DFT (PBEsol) run on trigonal Mg2AsCl (#156), (0001) biaxial strain ε∥ = -1.2%, ordered-cell indexing finished: lattice constant a = 3.984 Å, lattice constant c = 6.536 Å
rev-vdW-DF2 run on ZrOS (P3m1) finished: lattice constant a = 3.464 Å, lattice constant c = 4.936 Å, density = 4.508 g/cm³, mean distance to the nearest neighbour = 2.274 Å, mean spacing of the layers = 4.936 Å [experiment: ZrOS (phase not stated): density 4.87 g/cm³]
PBE+D3(BJ) run on trigonal ZrSnS4 (#156), N-on-S substitution (site 3 of 8), on 1 of 24 sublattice sites finished: lattice constant a = 3.640 Å, lattice constant c = 23.16 Å, mean distance from the doped site to its 3 nearest neighbours = 2.202 Å, change in volume per atom = -0.909 %
DFT (PBEsol) run on La2AuAgSb4 (P-4m2), In substituting for Ag, 1 in 4 finished: lattice constant a = 4.413 Å, lattice constant c = 10.49 Å, mean distance from the doped site to its 12 nearest neighbours = 3.191 Å, change in volume per atom = 0.515 %
DFT (r2SCAN) run on shandite Ni3Pb2S2 finished: lattice constant a = 5.632 Å, lattice constant c = 13.61 Å [experiment: a = 5.576, c = 13.658 Å (shandite (β), 298 K)]
PBE+D3(BJ) run on 3R-MoSe2, -0.75% biaxial strain in the (0001) plane finished: lattice constant a = 3.259 Å, lattice constant c = 19.08 Å [experiment: unstrained MoSe2 (3-layer polytype, R3m): a = 3.292, c = 19.392 Å (powder)]
DFT (PBE) run on monoclinic MgCdZn4O6 (#8) finished: lattice constant a = 5.791 Å, lattice constant b = 10.03 Å, lattice constant c = 5.364 Å, density = 5.268 g/cm³, mean distance to the nearest neighbour = 2.012 Å, β of the conventional cell = 90.09 °
DFT (PBEsol) run on orthorhombic CrMn2Se3 (#71) finished: lattice constant a = 3.707 Å, lattice constant b = 5.260 Å, lattice constant c = 11.12 Å, density = 6.111 g/cm³, mean distance to the nearest neighbour = 2.604 Å, shortest distance between two atoms = 2.592 Å
PBE+D3(BJ) run on rhombohedral Al2Te3 (#146), Mg-on-Al substitution (site 2 of 2), 6.25% Mg doping finished: lattice constant a = 7.133 Å, lattice constant c = 20.84 Å, mean distance from the doped site to its 4 nearest neighbours = 2.806 Å, change in volume per atom = -0.298 %
PBE+D3(BJ) run on trigonal Ga4TeSe3 (#156) finished: lattice constant a = 3.857 Å, lattice constant c = 15.99 Å
r2SCAN+D3(BJ) run on Pt4Te7S (P3) finished: lattice constant a = 7.957 Å, lattice constant c = 5.282 Å
DFT (PBEsol) run on orthorhombic MnFe2Co4Ni5 (#47) finished: lattice constant a = 3.494 Å, lattice constant b = 3.496 Å, lattice constant c = 10.38 Å
DFT (LDA) run on cubic Mg3P2 finished: lattice constant a = 11.89 Å [experiment: a = 12.034 Å (cubic)]
DFT (PBE) run on trigonal In2AlP3 (#156) finished: lattice constant a = 4.103 Å, lattice constant c = 10.07 Å
DFT (PBE) run on monoclinic Ga2Al3 (#12), Li-on-Ga substitution, on 1 of 12 sublattice sites finished: lattice constant a = 9.407 Å, lattice constant b = 2.908 Å, lattice constant c = 7.164 Å, mean distance from the doped site to its 12 nearest neighbours = 2.869 Å, change in volume per atom = -0.921 %
DFT (r2SCAN) run on orthorhombic NbMo (#35), W-on-Nb substitution (site 3 of 3), 8.33% W doping finished: lattice constant a = 3.206 Å, lattice constant b = 4.561 Å, lattice constant c = 13.64 Å, mean distance from the doped site to its 8 nearest neighbours = 2.772 Å, change in volume per atom = -0.451 %
DFT (PBEsol) run on Cd4Se3S (P-43m) finished: lattice constant a = 6.008 Å, density = 5.502 g/cm³, mean distance to the nearest neighbour = 2.570 Å, mean distance from Se to its 4 nearest neighbours = 2.624 Å
PBE+D3(BJ) run on triclinic ZrCl4 (#2), I-on-Cl substitution (2-fold site), on 1 of 24 sublattice sites finished: lattice constant a = 6.280 Å, lattice constant b = 6.430 Å, lattice constant c = 7.414 Å, mean distance from the doped site to its 2 nearest neighbours = 2.925 Å, change in volume per atom = 2.735 %
DFT (PBEsol) run on FeB-type YNi (#62) finished: lattice constant a = 7.039 Å, lattice constant b = 4.068 Å, lattice constant c = 5.397 Å, density = 6.344 g/cm³, mean distance to the nearest neighbour = 2.658 Å, shortest distance between two atoms = 2.480 Å [experiment: a = 7.12 Å (single crystal, single-crystal rotation and Weissenberg X-ray photographs, on the paper's own axes)]
DFT (PBEsol) run on delta-WN (P-6m2) finished: lattice constant a = 2.845 Å, lattice constant c = 2.876 Å, density = 16.30 g/cm³, mean distance to the nearest neighbour = 2.183 Å, shortest distance between two atoms = 2.183 Å [experiment: a = 2.893, c = 2.826 Å (hexagonal, WC type (Bh), possibly oxygen-containing), density 15940 kg/m³ (hexagonal)]
PBE+D3(BJ) run on rhombohedral BiSbSeTe2 (#160) finished: lattice constant a = 4.244 Å, lattice constant c = 29.51 Å, density = 7.197 g/cm³, mean distance to the nearest neighbour = 3.018 Å, mean spacing of the layers = 9.835 Å
DFT (r2SCAN) run on tetragonal HfZrC2 (#123) finished: lattice constant a = 3.305 Å, lattice constant c = 4.674 Å
DFT (PBEsol) run on orthorhombic Al4CO4 (#36) finished: lattice constant a = 5.762 Å, lattice constant b = 8.551 Å, lattice constant c = 9.122 Å [experiment: a = 5.76, b = 8.537, c = 9.121 Å (diffraction, on the paper's own axes)]
DFT (PBEsol) run on trigonal Ce2ZrO6 (#164) finished: lattice constant a = 3.758 Å, lattice constant c = 9.085 Å, density = 6.988 g/cm³, mean distance to the nearest neighbour = 2.243 Å, shortest distance between two atoms = 2.140 Å